First-principles data

ZrTi3O8 (space group Pm, no. 6), neutral V_O defect (site 7 of 8), cell size N_atoms = 24 by GGA-PBEsol → computed largest gap near E_F 2.728 eV, computed HOMO-LUMO energy gap ΔE_HL 0.496 eV
CoZnO3 (space group R-3, no. 148), neutral O_i defect, cell size N_atoms = 40 by GGA-PBE → computed largest gap near E_F 0.494 eV, computed HOMO-LUMO energy gap ΔE_HL 0.000 eV
trigonal Ge2Sb2Te5, neutral V_Sb defect, cell size N_atoms = 36 by LDA → computed largest gap near E_F 0.516 eV, computed HOMO-LUMO energy gap ΔE_HL 0.000 eV [experimental value: undoped Ge2Sb2Te5 (hexagonal, P-3m1): optical gap 0.5 eV]
MgZnO2 (space group P4/mmm, no. 123), La_Mg defect, 1 out of 8 by r²SCAN → computed largest gap near E_F 1.957 eV, computed HOMO-LUMO energy gap ΔE_HL 0.000 eV [experimental value: Mg0.5Zn0.5O (alloy): band gap 4.5 eV (film)]
GaAlAsSb (space group R3m), Pb substituting for Al, 1 in 7 by mBJ → computed largest gap near E_F 0.748 eV, computed HOMO-LUMO energy gap ΔE_HL 0.000 eV
PbAl2O4 (space group Ama2), Ge substituting for Al, 1 in 12 by GGA-PBEsol → computed largest gap near E_F 3.715 eV, computed HOMO-LUMO energy gap ΔE_HL 0.000 eV
cubic Cs3AlF6 (space group Fm-3m, no. 225), neutral V_Cs defect (6-fold site), cell size N_atoms = 40 by GGA-PBEsol (remark: doubtful: the cells may differ in a second way, such as a distortion that only some of them made, so their differences needn't come from the stated change) → computed largest gap near E_F 6.518 eV
InGa2AlO6 (space group R3, no. 146), Si_Ga defect (site 2 of 2), 1 out of 8 by RPBE → computed largest gap near E_F 2.597 eV, computed HOMO-LUMO energy gap ΔE_HL 0.000 eV
CuAu-I ordered InGaAs2, neutral V_As defect, cell size N_atoms = 32 by PBE+D3(BJ) → computed largest gap near E_F 0.433 eV, computed HOMO-LUMO energy gap ΔE_HL 0.000 eV [experimental value: Ga0.5In0.5As (alloy, F-43m): band gap 0.72 eV (polycrystal, 300 K, direct, n = 5e16 to 2.5e18 cm-3, photoconductivity)]
SnPS3 (space group Pc, no. 7), Al_Sn defect (9-fold site), dopant: Al, 25% by LAK → computed largest gap near E_F 1.109 eV, computed HOMO-LUMO energy gap ΔE_HL 0.863 eV
rutile-type SiO2, neutral V_O defect, cell size N_atoms = 24 by LDA → computed largest gap near E_F 3.545 eV, computed HOMO-LUMO energy gap ΔE_HL 3.545 eV [experimental value: undoped SiO2 (P42/mnm): optical gap 8.75 eV (single crystal, 290 K, optical absorption threshold)]
Al8P3As5 (space group Cm, no. 8) by GGA-PBE → computed largest gap near E_F 1.427 eV, computed HOMO-LUMO energy gap ΔE_HL 1.427 eV
InGaAl4N6 (space group Cm) by vdW-DF → computed largest gap near E_F 2.644 eV, computed HOMO-LUMO energy gap ΔE_HL 2.644 eV
BaSrHf2O6 (space group Cmmm, no. 65), neutral Li_i defect, cell size N_atoms = 30 by optB88-vdW → computed largest gap near E_F 3.582 eV, computed HOMO-LUMO energy gap ΔE_HL 0.000 eV
InGaP2 (space group P3m1, no. 156), neutral P_In defect, cell size N_atoms = 36 by HSE06 (remark: doubtful) → computed largest gap near E_F 0.719 eV [experimental value: undoped Ga0.5In0.5P (alloy, F-43m): band gap 1.92 eV (298 K, totally disordered alloy, near 1:1 Ga:In)]
cubic spinel ZnGa2O4, In_Ga defect, 1 out of 8 by HSE06@PBE → computed largest gap near E_F 3.598 eV, computed HOMO-LUMO energy gap ΔE_HL 3.598 eV
GaAlN2 (space group P3m1), neutral Al-on-Ga antisite, 36-atom cell by vdW-DF → computed largest gap near E_F 3.079 eV, computed HOMO-LUMO energy gap ΔE_HL 3.079 eV
WSeTe, neutral Se vacancy in a sheet, 36-atom cell by HSE06 → computed largest gap near E_F 1.593 eV, computed HOMO-LUMO energy gap ΔE_HL 1.593 eV
Pb4Ti2Sb2O13 (space group Imm2, no. 44) by GGA-PBE → computed largest gap near E_F 1.348 eV, computed HOMO-LUMO energy gap ΔE_HL 1.348 eV
4H-SiC (space group P63mc), P substituting for C (site 1 of 2), 1 in 16 by r²SCAN → computed largest gap near E_F 1.244 eV, computed HOMO-LUMO energy gap ΔE_HL 0.000 eV [experimental value: undoped SiC (4H polytype, P63mc): band gap 3.26 eV]
beta-Si3N4 by LDA → computed largest gap near E_F 4.211 eV, computed HOMO-LUMO energy gap ΔE_HL 4.211 eV [experimental value: Si3N4 (amorphous): band gap 5.0 eV (stoichiometric)]
A-type La2O3, Ce_La defect, 1 out of 12 by AM05+U (remark: doubtful) → computed largest gap near E_F 2.044 eV [experimental value: undoped La2O3 (P-3m1): band gap 6.0 eV (approximate)]
rhombohedral CsGeBr3 (space group R3m), In substituting for Ge, 1 in 7 by GGA-PBEsol → computed largest gap near E_F 0.422 eV, computed HOMO-LUMO energy gap ΔE_HL 0.000 eV
GaAl5As6 (space group Pmm2, no. 25), C_As defect (site 1 of 4), 1 out of 12 by GGA-PBE → computed largest gap near E_F 1.067 eV, computed HOMO-LUMO energy gap ΔE_HL 0.000 eV